Simulation summary

We ran DFT (PBEsol) on Pb4SnS3Se2 (space group I4/mmm) (+2.4% equibiaxial strain in (110)) and found that its volume is 27.6 Å³ per atom.
Experimentally, C6H2Cl2O4 (P21/c) has a volume of 12.31 Å³/atom (100 K, diffraction). When C6H2Cl2O4 (space group P21/c) is calculated with PBEsol+D3(BJ), the volume is 11.1 Å³ per atom.
When VRu7 (space group Fm-3m) is calculated with r2SCAN meta-GGA, the volume is 13.5 Å³ per atom.
We ran DFT (PBEsol) on Ti4WCu3 (space group P4/mmm) (-1.5% equibiaxial strain in (100)) and found that its volume is 14.4 Å³ per atom.
When Ti4Mo (space group R-3m) is calculated with DFT (PBEsol), the volume is 16.2 Å³ per atom.
When Sr2SnTiO6 (space group P4/mmm) is calculated with MACE-MPA-0 (machine-learned potential), the volume is 13.0 Å³ per atom.
When F (fluorine) (space group I4/m) (2 GPa) is calculated with vdW-DF-cx, the volume is 13.4 Å³ per atom.
As measured, CuSbS2 (Pnma) has a volume of 20.69 Å³/atom (diffraction). When chalcostibite copper antimony disulfide is calculated with rev-vdW-DF2, the volume is 20.8 Å³ per atom.
We ran HSE12 on Sr2Ag2PSb (space group P-6m2) (at 1 GPa) and found that its volume is 25.6 Å³ per atom.
When Ni4GeSi3 (space group P4mm) is calculated with MACE-MPA-0 (machine-learned potential), the volume is 11.9 Å³ per atom.
When Ru4CoIr7 (space group C2) (-1.2% [010] uniaxial strain) is calculated with CHGNet 0.3.0 (machine-learned potential), the volume is 14.0 Å³ per atom.
When AgTlO2 (space group R-3m) is calculated with BLYP, the volume is 18.2 Å³ per atom.
We ran DFT-LDA on Sc4GeTe3 (space group Pm-3m) and found that its volume is 22.6 Å³ per atom.
When Ir3Ni4 (space group Imm2) is calculated with SevenNet-0 (machine-learned potential), the volume is 12.6 Å³ per atom.
We ran optPBE-vdW on CuAg2Sn4 (space group C2/m) and found that its volume is 23.2 Å³ per atom.
We ran HSE06 hybrid DFT on ZnSnP14 (space group Pnma) (+1.5% [010] uniaxial strain) and found that its volume is 21.4 Å³ per atom.
We ran DFT (PBEsol) on ordered Hf0.5Ti0.5GeO4 (space group I-4) (+1.6% equibiaxial strain in (001)) and found that its volume is 10.0 Å³ per atom.
When MgLaCo2Sb2 (space group P-3m1) is calculated with PET-OMat-S (machine-learned potential), the volume is 20.3 Å³ per atom.
We ran BEEF-vdW on Sn2GePb (space group I-42d) and found that its volume is 35.9 Å³ per atom.
We ran rVV10 on TaW3S4Se4 (space group Imm2) (-2.4% equibiaxial strain in (010)) and found that its volume is 19.7 Å³ per atom.
In experiments on C4H4N8 (P21/c), the volume is 10.52 Å³/atom (293 K, diffraction). We ran PET-MAD-S 1.6+D3(BJ) (machine-learned potential) on C4H4N8 (space group P21/c) and found that its volume is 10.1 Å³ per atom.
We ran PET-MAD-S 1.6 (machine-learned potential) on InBAsSb (space group P4/mmm) and found that its volume is 20.8 Å³ per atom.
We ran DFT (PBEsol) on Zr4TaN4 (space group I4/m) and found that its volume is 12.7 Å³ per atom.
We ran CHGNet 0.3.0 (machine-learned potential) on BaIrPb (space group P4/nmm) (at 4 GPa) and found that its volume is 28.0 Å³ per atom.